Simulation summary

Hf5C2N3 (I4/mmm) (+2.4% uniaxial strain along [001], other dimensions held) was studied in DFT-LDA, where its N(E) within ~0.2 eV of EF equals 0.241 states/eV per atom. gallium aluminum antimonide (Ga2AlSb3) (I-4m2) was studied in DFT (PBEsol), where its direction-averaged hole mass mh (harmonic mean) equals 0.067 m0, its G_Hill equals 30.58 GPa, its aggregate Young's modulus Y (VRH) equals 76.81 GPa, its elastic modulus C11 equals 98.68 GPa and its elastic modulus C12 equals 20.52 GPa. intermetallic WMo3 (P4/mmm) (+0.75% biaxial strain in the (001) plane) was studied in DFT (PBEsol), where its lattice constant a equals 3.157 Å, its c-axis lattice parameter equals 6.241 Å, its crystal density equals 12.59 g/cm³, its average nearest-neighbor distance equals 2.723 Å, its shortest W nearest-neighbour distance equals 2.726 Å and its longest W bond length in the first coordination shell equals 2.726 Å. scandium indium aluminum oxide (ScIn2AlO6) (Cm) (-1% biaxial strain in the (010) plane) was studied in DFT-LDA, where its effective mass of electrons equals 0.33 m0. Within DFT (r2SCAN), Sc2O3 (R3m) (+1.2% uniaxial strain along [11-20]) (remark: doubtful) is found to have an effective mass of electrons of 0.86 m0. Within PBE0, CsRbGe2Br6 (Pm) (on the lattice of CsRbGe2I6) is found to have a calculated band gap Eg of 4.9 eV. Within DFT (PBE), InBPSb (P3m1) (remark: without LO-TO splitting) is found to have a highest-frequency Γ mode without LO–TO splitting of 641 cm⁻¹. Ge3BiGaTe6 (R3m) was studied in DFT (r2SCAN) (remark: doubtful: the average over energy may be far from the value at the Fermi level itself, and can even change the other way), where its N(E) within ~0.4 eV of EF equals 0.328 states/eV per atom. Within DFT-LDA, lead hafnium zirconium selenide (Pb3HfZr2Se9) (P3m1) (remark: doubtful: the gap is so narrow that the bands may be crossed or inverted) is found to have a calculated minimum direct band gap of 0.275 eV. Cs2PbSnI6 (P4/mmm) was studied in DFT (r2SCAN), where its calculated minimum direct band gap equals 1.029 eV. Experiment gives Cs2PbSnI6 (alloy, Pnma) a band gap of 1.35 eV (film, optical absorption onset). cesium copper iodide (CsCuI3) (P63/mmc) was studied in PBEsol+D3(BJ), where its N(E) within ~0.2 eV of EF equals 0.880 states/eV per atom. Within DFT (PBE), In2PAs (Cm) is found to have a lattice constant a of 14.24 Å, a lattice parameter b of 4.295 Å, a c-axis lattice parameter of 7.440 Å, a crystal density of 4.974 g/cm³, an average nearest-neighbor distance of 2.607 Å and a β (conventional cell) of 100.1 degrees. Rh6PbGe (P-6m2) (+2.4% biaxial strain in the (0001) plane) was studied in WC, where its calculated band gap Eg equals 0.0 eV. Within MACE-MPA-0 (machine-learned potential), GaAlPSb (P3m1) is found to have an elastic modulus C44 of 29.93 GPa, a polycrystalline Poisson's ratio ν (Hill average) of 0.284, a HV (empirical estimate) of 4.668 GPa, a speed of sound (longitudinal, polycrystalline) of 5.016 km/s, a transverse wave speed cT in a polycrystalline solid of 2.755 km/s and an elastic-constant Debye temperature TD of 311.0 K. Mg3CdZn2O6 (P3m1) was studied in DFT (PBEsol), where its mean atomic volume equals 12 Å3/atom. Within DFT (r2SCAN), intermetallic LiAuSn2 (P-3m1) (-1% uniaxial strain along [0001]) is found to have a calculated band gap Eg of 0.0 eV. intermetallic Pt2Co3Ni3 (P4mm) (on the lattice of Fe2Co3Ni3) was studied in DFT (PBEsol), where its average nearest-neighbor distance equals 2.453 Å and its ⟨d⟩ from the Pt site to its 12 NNs equals 2.465 Å. zirconium titanium oxide (ZrTiO4) (Pmmm) was studied in hybrid DFT (HSE06), where its calculated band gap Eg equals 3.4 eV. Experimentally, ZrTiO4 (alloy, Pbcn) has a band gap of 3.65 eV (diffuse reflectance at room temperature). Hf4PtSi3 (Pm) (+1.5% biaxial strain in the (001) plane) was studied in DFT (PBE), where its mean atomic volume equals 18 Å3/atom. Within MACE-MPA-0 (machine-learned potential), Pb2SnTiO6 (P4mm) is found to have an energy difference ΔE with respect to the P21/c phase of -6.08 meV atom⁻¹. Within B3LYP+D3(BJ), indium aluminum antimonide (In3Al5Sb8) (Cm) is found to have a calculated minimum direct band gap of 1.746 eV. intermetallic TaNiAl2 (I4/mmm) was studied in DFT (PBEsol), where its mean atomic volume equals 14 Å3/atom. Within HSE03, In3Al2P5 (R3m) is found to have a calculated band gap Eg of 1.8 eV. In the lab, In3Al2P5 (alloy, P63mc) shows a band gap of 2.23 eV (nanostructure, 300 K, photoluminescence). beta-InGaO3 was studied in DFT (PBEsol), where its mean atomic volume equals 12 Å3/atom. In experiments on InGaO3 (P63/mmc), the volume is 11.42 Å³/atom (diffraction).